Computed values

Calculations on TaFePt intermetallic [#189] with DFT-PBE yield a lattice constant a of 7.569 Å and a lattice constant c of 2.750 Å.
Experimentally, MgGeO3 (high clinopyroxene, C2/c) has a = 9.59, b = 8.923, c = 5.155 Å (40 K, X-ray powder diffraction, on the paper's own axes). Experimentally, unstrained MgGeO3 (ilmenite, R-3) has a density of 4.97 g/cm³. With DFT-PBEsol, we obtain for clinopyroxene MgGeO3 (+1.2% uniaxial strain parallel to [001]) a lattice constant a of 9.591 Å, a lattice constant b of 8.902 Å, a lattice constant c of 5.234 Å, a density of 4.387 g/cm³, a longest distance from Ge to its first shell of neighbours of 1.823 Å and a mean transverse strain of -0.283 %.
Calculations on ScCd4 intermetallic [#87] with DFT-PBEsol yield a lattice constant a of 6.713 Å, a lattice constant c of 4.559 Å, a density of 7.996 g/cm³, a mean distance to the nearest neighbour of 2.935 Å, a shortest distance from Sc to its first shell of neighbours of 3.082 Å and a longest distance from Sc to its first shell of neighbours of 3.135 Å.
Calculations on Al2PAs [#156] (P = 1 GPa) with DFT-PBE yield a lattice constant a of 3.947 Å, a lattice constant c of 12.97 Å, a density of 3.034 g/cm³, a mean distance to the nearest neighbour of 2.407 Å, a shortest distance from P to its first shell of neighbours of 2.383 Å and a longest distance from P to its first shell of neighbours of 2.402 Å.
With PBE+D3(BJ), we obtain for W2O3Se3 [#35] (P = 1 GPa) a lattice constant a of 7.084 Å, a lattice constant b of 9.574 Å, a lattice constant c of 5.582 Å, a density of 5.724 g/cm³, a mean distance to the nearest neighbour of 2.037 Å and a shortest distance from O to its first shell of neighbours of 1.712 Å.
Calculations on Ru7Rh3 intermetallic [#156] with DFT-PBEsol yield a lattice constant a of 2.692 Å, a lattice constant c of 21.32 Å, a density of 12.61 g/cm³, a mean distance to the nearest neighbour of 2.617 Å, a shortest distance from Rh to its first shell of neighbours of 2.642 Å and a longest distance from Rh to its first shell of neighbours of 2.705 Å.
Experiment gives AlCu (body-centered orthorhombic) a density of 5.13 g/cm³. Calculations on AlCu intermetallic [#11] with DFT-PBEsol yield a lattice constant a of 6.199 Å, a lattice constant b of 2.703 Å, a lattice constant c of 6.761 Å, a density of 5.571 g/cm³, a mean distance to the nearest neighbour of 2.505 Å and a β of the conventional cell of 107.7 °.
In experiments on ReAl6 (Cmcm), the density is 5.1 g/cm³ (X-ray). Calculations on ReAl6 intermetallic [#63] with DFT-PBE yield a lattice constant a of 7.626 Å, a lattice constant b of 6.619 Å, a lattice constant c of 9.087 Å, a density of 5.041 g/cm³, a mean distance to the nearest neighbour of 2.587 Å and a shortest distance from Re to its first shell of neighbours of 2.541 Å.
With DFT (r2SCAN), we obtain for ZrTiVN3 (zirconium titanium vanadium nitride) [#156] (+0.8% uniaxial strain parallel to [1-100]) a lattice constant a of 3.085 Å, a lattice constant c of 7.400 Å, a density of 6.348 g/cm³, a mean distance to the nearest neighbour of 2.136 Å, a shortest distance from N to its first shell of neighbours of 2.105 Å and a longest distance from N to its first shell of neighbours of 2.257 Å.
With PBE+D3(BJ), we obtain for Al8SeS7 [#156] (P = 0.5 GPa) a lattice constant a of 3.560 Å, a lattice constant c of 31.33 Å, a density of 2.507 g/cm³, a mean distance to the nearest neighbour of 2.327 Å and a mean distance from the Al site to its 4 nearest neighbours of 2.387 Å.
With DFT-PBEsol, we obtain for Ba2ZrTiO6 (barium zirconium titanium oxide) [#25] (-0.8% uniaxial strain parallel to [100]) a lattice constant a of 4.070 Å, a lattice constant b of 8.125 Å, a lattice constant c of 4.170 Å, a density of 6.138 g/cm³, a mean distance to the nearest neighbour of 2.136 Å and a shortest distance from O to its first shell of neighbours of 1.824 Å.
With DFT-PBEsol, we obtain for AgCu2Al [P3m1] (at 5 GPa) a lattice constant a of 4.186 Å, a lattice constant c of 10.34 Å, a density of 8.320 g/cm³, a mean distance to the nearest neighbour of 2.492 Å, a shortest distance from Ag to its first shell of neighbours of 2.552 Å and a longest distance from Ag to its first shell of neighbours of 3.095 Å.